First-principles data

[HSE06 hybrid DFT] La2Mn2O3Se2 (space group I4/mmm, no. 139) (remark: not the ground state; doubtful): computed band gap = 1.9 eV [observed: optical gap 1.38 eV (powder, absorption onset)]
[rVV10] Sn3S4Te2 (space group C2/m, no. 12): computed band gap = 0.0 eV
[GGA-PBEsol] Ge5SSe3Te (space group R3m), (11-20) surface, 7.9 Å film: computed band gap = 0.6 eV
[HSE06 hybrid DFT] CsSnS3, (110) film, about 7 Å thick, with O for the outermost S: computed band gap = 3.1 eV
[GGA-PBEsol] Sc2RuIr, (110) film, about 9 Å thick: computed band gap = 0.0 eV
[r2SCAN meta-GGA] Fe3PtNi2 (space group P4/mmm), (110) surface, 3.6 Å film: computed band gap = 0.0 eV
[r2SCAN+rVV10] Ge3O4 (010) surface (space group Pbam, no. 55), 20.9 Å film: computed band gap = 1.8 eV
[HISS] Sr2P (11-20) surface (space group R-3m, no. 166), 11.1 Å film: computed band gap = 0.0 eV
[rVV10] GaSe2 (space group P-1, no. 2), nanosheet, 4 layers: computed band gap = 0.3 eV
[HSE06 hybrid DFT] Sc2PtNiZn4 (space group Amm2, no. 38): computed band gap = 0.0 eV
[mBEEF] CaNi2Cu4 (101) surface (space group I4/mmm, no. 139), 11.3 Å film: computed band gap = 0.0 eV
[HSE12] CdSnCl6 (space group R-3), (10-10) surface, 9.0 Å film: computed band gap = 3.2 eV
[HISS] Sc5S2 (space group C2/c, no. 15): computed band gap = 0.0 eV
[HSE06 hybrid DFT] ScRhCu2 (100) surface (space group I4/mmm, no. 139), 5.5 Å film: computed band gap = 0.0 eV
[B3LYP] Mg4Zn4SeTe7 (space group Pmm2, no. 25): computed band gap = 2.4 eV
[BEEF-vdW] Sr2As (space group I4/mmm, no. 139): computed band gap = 0.0 eV